[GGA-PBE] Hf5N5O2 [C2/m]: E_f = -2.13 eV atom⁻¹
[GGA-PBE] Lu2VAsO8 [I-4m2]: E_f = -2.59 eV atom⁻¹
[LDA] Sc2In3AlN6 [P2/m] (remark: doubtful: it includes the strain energy of another functional's geometry): E_f = -0.95 eV atom⁻¹
[rev-vdW-DF2] Ta2Te [P4/nmm], two-dimensional (2D) nanosheet, number of layers: 1: E_f = -0.13 eV atom⁻¹
[PET-OMat-S+D3(BJ) (machine-learned potential)] indium monoselenide [R3m]: E_f = -0.49 eV atom⁻¹ [lab value: formation enthalpy -118 kJ/mol (at 298 K)]
[MACE-MPA-0 (machine-learned potential)] Ti2TaCo6Al3 [Pmm2]: E_f = -0.35 eV atom⁻¹
[PET-OMat-S (machine-learned potential)] Ga2TeSe [R3m] (remark: doubtful: it includes the strain energy of another functional's geometry): E_f = -0.44 eV atom⁻¹
[SevenNet-l3i5+D3(BJ) (machine-learned potential)] potassium aurate [P2_1/c]: E_f = -0.72 eV atom⁻¹
[LDA] zinc germanium nitride [R-3m] (remark: doubtful: it includes the strain energy of another functional's geometry): E_f = -0.13 eV atom⁻¹
[rev-vdW-DF2] TiNbSi4 [F222] (remark: doubtful: it includes the strain energy of another functional's geometry): E_f = -0.52 eV atom⁻¹
[GGA-PBEsol] In3Ga2P3SbAs [Pm] (remark: doubtful: it includes the strain energy of another functional's geometry): E_f = -0.17 eV atom⁻¹
[GGA-PBE] Ba2HgBi2 [Ibam] (remark: doubtful: it includes the strain energy of another functional's geometry): E_f = -0.72 eV atom⁻¹
[r²SCAN] MgSn3O4 [Amm2] (remark: doubtful: it includes the strain energy of another functional's geometry): E_f = -1.66 eV atom⁻¹
[r²SCAN] GaInS3 [R-3] (remark: doubtful: it includes the strain energy of another functional's geometry): E_f = -0.70 eV atom⁻¹
[GGA-PBEsol] Cu2ZrWO6 [R-3]: E_f = -1.94 eV atom⁻¹
[optB88-vdW] TiNi2AuZn2 [P4mm] (remark: doubtful: it includes the strain energy of another functional's geometry): E_f = -0.30 eV atom⁻¹